- As2GaIn4P3 [R3m, no. 160], (11-20) surface, slab thickness = 6.2 Å: PBEsol calculated smallest direct gap 0.681 eV
- hexagonal antiperovskite Ba3BiN: GLLB-SC calculated smallest direct gap 1.966 eV
- ilmenite-type GeMgO3 [R-3, no. 148], (10-11) surface, slab thickness = 8.2 Å: PBE0@PBE calculated smallest direct gap 4.787 eV [experiment: bulk GeMgO3 (Pbca): optical gap 5.68 eV (polycrystal, 295 K, diffuse reflectance)]
- β-NaFeO2-type MgN2Si, (010) surface, slab thickness = 9.7 Å: PBE calculated smallest direct gap 3.083 eV [experiment: MgN2Si (Pna21): smallest direct gap 6.35 eV (film, optical transmittance)]
- indium arsenide (InAs), (110)-oriented film, t ≈ 11 Å, outermost As atoms replaced with Sb: PBEsol calculated smallest direct gap 0.398 eV
- Al2ClP [Pmn21, no. 31], two-dimensional crystal, 1L: r²SCAN+D3(BJ) calculated smallest direct gap 2.150 eV
- cesium potassium oxide (CsKO) [F-43m, no. 216], (110) surface, slab thickness = 4.7 Å: LDA calculated smallest direct gap 1.148 eV
- titanium oxide (TiO2), (100)-oriented film, approximately 9 Å thick: PBE calculated smallest direct gap 2.399 eV
- SnGe2SeTe2 [P3m1]: PBE0@PBE calculated smallest direct gap 1.029 eV
- MgO3Si [C2/m, no. 12], (100) surface, slab thickness = 10.4 Å: PBE+D3(BJ) calculated smallest direct gap 3.060 eV [experiment: bulk MgO3Si (enstatite, Pbca): band gap 8.8 eV (300 K, normal-incidence specular reflectance)]
- Cd2SSe [P3m1], (11-20) surface, 4.2 Å film: PBE0@PBE calculated smallest direct gap 3.856 eV
- Sb2SeTe2 [Pm]: HSE06 calculated smallest direct gap 0.569 eV [experiment: Sb2SeTe2 (R-3m): band gap 0.34 eV (296 K, optical transmission)]
- SeTe4Zn5 [I-4, no. 82], (100) surface, slab thickness = 18.9 Å: HSE06@PBE calculated smallest direct gap 2.016 eV
- MoS2Se2W [Pm, no. 6], two-dimensional crystal, 1L: HSE06@PBE calculated smallest direct gap 2.201 eV [experiment: MoS2Se2W (alloy, P63/mmc): optical gap 1.74 eV (nanostructure, UV-Vis absorbance)]
- cadmium telluride (CdTe), (110) surface, slab thickness = 13.8 Å: PBE calculated smallest direct gap 1.318 eV [experiment: bulk CdTe (zinc blende, F-43m): band gap 1.5 eV]
- CdCl2 [R-3m], sheet, 1 layer: HSE06 calculated smallest direct gap 5.189 eV [experiment: bulk CdCl2 (R-3m): band gap 6.4 eV (single crystal, near-normal-incidence reflectance)]